{"formula": "CsHSe", "sg": "R3m", "xc": "DFT (PBEsol)", "θ_D from elastic constants [K]": 99.38}
{"formula": "Ag₂AlAsS₄", "sg": "P1", "case": "neutral S vacancy defect (site 2 of 4), 32-atom cell, from the pure elements", "xc": "DFT (r2SCAN)", "formation energy E_f [eV]": 1.72}
{"formula": "LaYRh2Ge4", "sg": "C2/m", "case": "Pb substituting for Ge (site 2 of 3), 1 in 16", "xc": "r²SCAN+SOC", "remark": "doubtful: it includes the strain energy of another functional's geometry", "energy of substitution [eV]": 1.00}
{"formula": "6R-TaSe2", "sg": "R3m", "case": "Sr substituting for Ta (site 1 of 2), 1 in 8", "xc": "optB88-vdW", "DOS within ~0.4 eV of E_F [states/eV per atom]": 0.494}
{"formula": "MgCd₂S₂Se", "sg": "Cm", "case": "neutral Cd vacancy defect (site 4 of 4), 36-atom cell", "xc": "DD-r²SCANH", "calculated max. energy gap near E_F [eV]": 2.775, "calculated electronic gap between occupied and empty levels [eV]": 2.775}
{"formula": "Li₂MgIn", "sg": "Fm-3m", "case": "(110) surface plane, 11.7 Å film", "xc": "HSE12s+SOC", "work function φ [eV]": 3.79}
{"formula": "HoMn2Si2", "sg": "I4/mmm", "xc": "DFT (PBEsol)", "a-axis length [Å]": 3.846, "lattice parameter c [Å]": 10.14, "observed": "a = 3.909, c = 10.424 Å (diffraction)"}
{"formula": "Ga₃NAs₂", "sg": "C222₁", "case": "neutral As vacancy defect (site 2 of 2), 24-atom cell", "xc": "hybrid DFT (HSE06)", "calculated max. energy gap near E_F [eV]": 0.255, "calculated electronic gap between occupied and empty levels [eV]": 0.000}
{"formula": "CaRhSb₂", "sg": "P4/nmm", "case": "(101) surface plane, 7.9 Å film", "xc": "PET-OMat-S (machine-learned potential)", "surface energy per unit area [J/m^2]": 0.48}
{"formula": "Ti₂Ni₃Si₄", "sg": "P-3m1", "case": "(11-20) surface plane, 5.7 Å film", "xc": "HSE12s", "calculated E_gap [eV]": 0.00}
{"formula": "Rb₂Al₂Se₃S", "sg": "P1", "xc": "DFT (PBEsol)", "ε_∞ (isotropic average)": 3.973, "strong-absorption edge at α = 10 × 10⁴ cm⁻¹ [eV]": 3.835, "reflectivity at 589 nm [%]": 15.34, "n at 589 nm": 2.288, "k (589 nm)": 0.000, "n at 193 nm": 2.151}
{"formula": "Ta₇Rh₆", "sg": "R-3m", "xc": "DFT (r2SCAN)", "E_f [eV atom⁻¹]": -0.45}